SnPbHg6Se6Te2 in Pm by DFT-PBEsol => formation energy -0.2 eV per atom
Ti2Fe2Ir2SnAl in P-4m2, uniaxially strained by -3% along [110] by AM05 => magnetic moment 0.1 μB per atom
Ru2Ir9Co in P4/mmm, +1% biaxial strain in the (100) plane, other dimensions held by DFT-PBEsol => density of states within about 0.4 eV of the Fermi level 1.030 states/eV per atom, spin polarisation near the Fermi level -1.26 %, energy relative to the unstrained cell 6.912 meV/atom, mean in-plane stress, positive in tension 8.071 GPa
WAlO4 (tungsten aluminum oxide) in P21/c by DFT (r2SCAN) => formation energy -2.6 eV per atom
SrMnNiSi2 in C2 by DFT (r2SCAN) => density of states within about 0.4 eV of the Fermi level 0.569 states/eV per atom, spin polarisation near the Fermi level -2.82 %, largest spin moment on one atom 2.593 μB
intermetallic Ag4Al5 in P-1 by EAM (force field) => lowest optical phonon at the zone centre (negative if imaginary) 64.63 cm⁻¹
Rb2LiAuH6 (rubidium lithium gold hydride) in I4/mmm, uniaxially strained by -0.5% along [100] by hybrid DFT (HSE06) (remark: doubtful) => hole mass (harmonic mean over directions) 0.861 m_e
CaIn2PbCl6 in R3 by hybrid DFT (HSE06) => calculated smallest direct gap 4.453 eV, hole mass (harmonic mean over directions) 3.286 m_e
PbH3Br in Cmc21, external pressure of 2.5 GPa by r2SCAN-L (remark: doubtful) => hole mass (harmonic mean over directions) 0.949 m_e
Eu3SnZnTe5 (europium tin zinc telluride) in R3m by DFT (r2SCAN) => largest spin moment on one atom 6.934 μB
intermetallic Mo3Mg in Pm-3n by DFT (LDA) => formation energy 0.2 eV per atom
Cu3Au-type Ni3In, shear strain of +3.6% between the [110] and [001] directions by hybrid DFT (HSE06) => calculated band gap 0.0 eV; vs measured: unstrained Ni3In (P63/mmc): band gap 0 eV (a metal, no gap)